Computed values

When BOPS3 [#1] is calculated with MACE-MPA-0 (machine-learned potential), the volume is 17.5 Å³ per atom.
We ran PBEsol on GaO4P [#82] and found that its volume is 15.1 Å³ per atom. Experiment gives GaO4P (P3121) a volume of 12.60 Å³/atom (173 K, diffraction).
We ran PBEsol on LaRhSi3 [I4mm] and found that its volume is 17.7 Å³ per atom.
We ran PBE on rhombohedral Bi [#166] and found that its volume is 36.9 Å³ per atom. Measurements on it find a volume of 35.07 Å³/atom (78 K, diffraction).